DFT results

La2Co3Al9 (Cmcm, orthorhombic); DFT (r2SCAN); elastic shear modulus 71 GPa; Young modulus 174 GPa
CaZnSnP2 (P6_3mc, hexagonal); r2SCAN+rVV10; elastic shear modulus 40 GPa; Young modulus 99 GPa
FeAuO2 (R-3m); r2SCAN+U; elastic shear modulus 52 GPa; Young modulus 140 GPa
CaBiO3 (R3, rhombohedral); DFT (r2SCAN); elastic shear modulus 48 GPa; Young modulus 127 GPa
AgSbTe3 (R-3m, rhombohedral); r2SCAN+D4; elastic shear modulus 17 GPa; Young modulus 47 GPa
Al3SiCN3 (P3m1); DFT (r2SCAN); elastic shear modulus 145 GPa; Young modulus 355 GPa
Gd2CrTaO7 (Imma, orthorhombic); r2SCAN+U; elastic shear modulus 107 GPa; Young modulus 271 GPa
LaSiO (R-3m, rhombohedral); DFT-LDA; elastic shear modulus 56 GPa; Young modulus 141 GPa
NbSI3 (C2); r2SCAN+rVV10; elastic shear modulus 10 GPa; Young modulus 24 GPa
BeSiO3 (Ibam, orthorhombic); DFT (r2SCAN); elastic shear modulus 65 GPa; Young modulus 157 GPa
La2NpO4S (R-3m, rhombohedral); r2SCAN+U; elastic shear modulus 49 GPa; Young modulus 130 GPa
MgZr6Al3C8 (Pm, monoclinic); DFT (r2SCAN); elastic shear modulus 148 GPa; Young modulus 355 GPa
Li3Zn2Sn4 (P63/mmc); DFT (r2SCAN); elastic shear modulus 15 GPa; Young modulus 41 GPa
TiTaS4 (P2/m, monoclinic); r2SCAN+rVV10; elastic shear modulus 33 GPa; Young modulus 81 GPa
chromium tantalate (Cmmm, orthorhombic); r2SCAN+U; elastic shear modulus 118 GPa; Young modulus 304 GPa [experiment: CrTaO4 (alloy, P42/mnm): shear modulus 107 GPa, Young's modulus 268 GPa]
Rb2Si2O5 (R-3); DFT (r2SCAN); elastic shear modulus 12 GPa; Young modulus 32 GPa [experiment: Rb2Si2O5 (amorphous): shear modulus 13.9 GPa]